Calculated properties

Sn$_{3}$Ge$_{4}$C in No. 156 / BEEF-vdW / DOS near E$_{F}$ (about ±0.2 eV) 0.131 states/eV per atom
ordered ZnSn$_{0.5}$Si$_{0.5}$O$_{3}$ in No. 146, (11$\bar{2}$0) in-plane biaxial strain of +1.2% / rigid-ion Morse (force field) / volume 10.0 A^3/atom
ordered Ga$_{2.5}$Al$_{0.5}$NP$_{2}$ in No. 156 / PBEsol / volume 17.1 A^3/atom
2H-WS2 in P63/mmc / HSE06+D3(BJ) / calculated E$_{g}$ 1.56 eV; vs expt.: band gap 1.35 eV (indirect)
ordered RbMgAs$_{0.5}$Sb$_{0.5}$ in No. 99 / PBEsol / c$_{13}$ 13.55 GPa / c$_{33}$ 33.17 GPa / c$_{44}$ 10.95 GPa / Hill-averaged Poisson ratio 0.231 / longitudinal wave velocity of the polycrystalline aggregate 3.439 km/s / isotropic aggregate V$_{S}$ 2.035 km/s
Ti$_{4}$GaC$_{2}$Se in No. 187 / r²SCAN-L / calculated E$_{g}$ 0.00 eV
half-Heusler HfRhAs in No. 216 / r2SCAN / crystallographic density D$_{x}$ 10.76 g/cm³ / average distance from each atom to its closest neighbor 2.614 angstrom / length of lattice vector a 6.036 angstrom / mean distance d$_{avg}$ of the 4 nearest atoms from the Hf site 2.614 angstrom
cubic BaTiO3 in Pm-3m / PET-MAD-S 1.6 (machine-learned potential) / volume 12.7 A^3/atom; vs expt.: volume 12.89 Å³/atom (diffraction)
Ba$_{2}$SrCaAg in No. 123 / r2SCAN / ρ$_{0}$ × λ (∥ c) 39.10 10⁻¹⁶ Ω m²
ordered NaIn$_{2}$I$_{0.5}$Cl$_{2.5}$ in No. 12 / r2SCAN / volume 29.8 A^3/atom
ZrReSe$_{3}$Te in No. 156, P = 4 GPa / HSE06 / calculated E$_{g}$ 0.00 eV
MnPd$_{2}$Pb in No. 225, lattice fixed to that of MnPd$_{2}$Sn / optPBE-vdW / magnetization M 1.05 μB per atom
MgAuAl in No. 216 / HSE06 / calculated E$_{g}$ 0.00 eV
Zr$_{2}$N$_{2}$O in No. 139 / OFR2 / ΔE$_{f}$ -2.29 eV/atom
Ba$_{4}$AuGa in No. 123 / MACE-MPA-0 (machine-learned potential) / volume 43.3 A^3/atom
SiGe in P63mc / HSE06 / calculated minimum direct band gap 1.354 eV
NbAl3 in P4/mmm / OFR2 / calculated E$_{g}$ 0.00 eV; vs expt.: NbAl3 (phase not stated): band gap 0 eV (metallic, no gap)
MgVO$_{3}$ in No. 63, -1% uniaxial strain parallel to [001] / HSE06 / first-shell V bond distance (max.) 1.635 angstrom / mean strain normal to the load axis 0.220 %
SrAu$_{2}$ in No. 227 / revTPSS / DOS near E$_{F}$ (about ±0.2 eV) 0.670 states/eV per atom
PbCdSSe in C2/m / SevenNet-0 (machine-learned potential) / Voigt–Reuss–Hill shear modulus 18.93 GPa / VRH Young's modulus 50.11 GPa / Hill-averaged Poisson ratio 0.324 / longitudinal wave velocity of the polycrystalline aggregate 3.212 km/s / isotropic aggregate V$_{S}$ 1.639 km/s / Debye temperature Θ$_{D}$ from the average sound velocity 186.1 K
O1-nickel(IV) oxide, sheared by +4.5% between the [11$\bar{2}$0] and [0001] axes / LDA (remark: doubtful: it relaxed to a cell whose proportions differ from the given one's by over 8%) / E(ε) − E(0) 0.843 meV per atom / shear stress 0.606 GPa
YAgAu$_{2}$ in No. 123 / HSE06 / lowest zone-centre optic mode frequency (negative when imaginary) 29.66 cm-1
BiPS2I2 in Pm / N12 (remark: doubtful: it includes the strain energy of another functional's geometry) / ΔE$_{f}$ -0.16 eV/atom
TeAsI in No. 156 / PET-MAD-S 1.6+D3(BJ) (machine-learned potential) (remark: without LO-TO splitting) / highest phonon wavenumber at q = 0 (without LO–TO splitting) 215 cm-1
LaScGa$_{4}$ in No. 191 / r2SCAN / DOS near E$_{F}$ (about ±0.2 eV) 0.577 states/eV per atom / direction-averaged Drude plasma frequency 4.131 eV / bare in-plane plasma frequency ω$_{p}$,ab 4.230 eV / ω$_{p}$ ∥ c 3.925 eV / ⟨ρλ⟩ (orientational average) 14.81 10⁻¹⁶ Ω m² / ρλ perpendicular to the c-axis 15.11 10⁻¹⁶ Ω m²
Na3TaS2Se2 in Fmm2 / PET-OMAD-S (machine-learned potential) / bulk modulus B 24 GPa
Mg$_{2}$GeSe$_{4}$ in No. 227, P = 1.5 GPa / PBEsol+U (remark: without LO-TO splitting) / highest phonon wavenumber at q = 0 (without LO–TO splitting) 318 cm-1
zirconium triselenide (ZrSe$_{3}$) in No. 11, +2% uniaxial strain parallel to [010] / LDA / calculated E$_{g}$ 0.34 eV; vs expt.: unstrained ZrSe3 (ZrSe3 type, P21/m): optical gap 1.2 eV (optical absorption)
In3Sn in Pm-3m / MS-B86bl / volume 26.4 A^3/atom
PtTiCuAl in No. 131 / HSE06 (remark: doubtful) / lowest zone-centre optic mode frequency (negative when imaginary) 46.01 cm-1
V$_{4}$WC$_{4}$ in No. 87 / PET-OMAD-S (machine-learned potential) / c$_{44}$ 102.3 GPa / Hill-averaged Poisson ratio 0.285 / longitudinal wave velocity of the polycrystalline aggregate 7.279 km/s / isotropic aggregate V$_{S}$ 3.991 km/s / Debye temperature Θ$_{D}$ from the average sound velocity 618.5 K
TiPtO4 in I41md / DD-RSH-CAM / calculated minimum direct band gap 3.022 eV